Calculated properties

compound & space group & case & method & remark & result & expt. \\
\hline
TaRuCo & P6$_{3}$/mmc & - & HSE06 & without LO-TO splitting & top optical phonon 285 cm-1 & - \\
RbSnGaF$_{6}$ & P1 & - & r²SCAN & doubtful & energy of formation -2.79 eV/atom & - \\
Cd$_{2}$ZnSeSTe & Imm2 & - & LDA & - & volume 26.1 Å³/atom & - \\
BeOsGe & I4mm & - & WC & - & calculated band gap 0.38 eV & - \\
AsTe2 & C2/m & - & PBEsol+D3(BJ) & - & lowest optical phonon at the zone centre (negative if imaginary) 39.19 cm⁻¹ & - \\
FeB-type TiSi & Pnma & -1% biaxial strain in the (001) plane & optB86b-vdW & - & volume 14.5 Å³/atom & - \\
HfNbP$_{2}$ & R3m & - & r²SCAN & - & energy of formation -1.14 eV/atom & - \\
Ni$_{2}$AuAg & Fm$\bar{3}$m & at the lattice parameters of Ni$_{2}$AuSn & r²SCAN & - & lowest optical phonon at the zone centre (negative if imaginary) 118.9 cm⁻¹ & - \\
Cs$_{2}$Na$_{3}$LiP$_{2}$ & Pm & - & LDA & - & energy of formation -0.38 eV/atom & - \\
Ti$_{3}$Ir$_{2}$CuGa$_{2}$Al & Amm2 & - & PBEsol & - & lowest optical phonon at the zone centre (negative if imaginary) 94.48 cm⁻¹ & - \\
NbMo2 & P4/nmm & - & r²SCAN & - & resistivity from phonons at 300 K (in the basal plane) 5.372 μΩ cm; resistivity from phonons at 300 K (along c) 7.326 μΩ cm; electron-phonon coupling constant λ 0.281; electrons' mean free path at 300 K 16.87 nm & - \\
ordered BeSe$_{0.25}$Te$_{0.75}$ & P$\bar{4}$m2 & at a pressure of 4 GPa & LDA & without LO-TO splitting & top optical phonon 600 cm-1 & - \\
ZrSn$_{2}$S$_{4}$Se$_{2}$ & Cm & (010) biaxial strain, ε$_{∥}$ = +1.5%, ε$_{⊥}$ = 0 & HSE06+D3(BJ) & - & lowest optical phonon at the zone centre (negative if imaginary) 40.93 cm⁻¹ & - \\
2H-ScCuO2 & P63/mmc & at 5 GPa & HSE06 & - & calculated smallest direct gap 3.872 eV & ScCuO2 (3-layer polytype, R-3m) at ambient pressure: optical gap 3.88 eV (powder, UV-vis absorption spectra) \\
K$_{2}$Li$_{2}$MgZnTe$_{4}$ & Cm & - & PET-OMat-S+D3(BJ) (machine-learned potential) & - & energy of formation -0.92 eV/atom & - \\
PtS$_{2}$Cl$_{2}$ & C2/m & +2.4% uniaxial deformation along [010] & rev-vdW-DF2 & - & volume 21.0 Å³/atom & - \\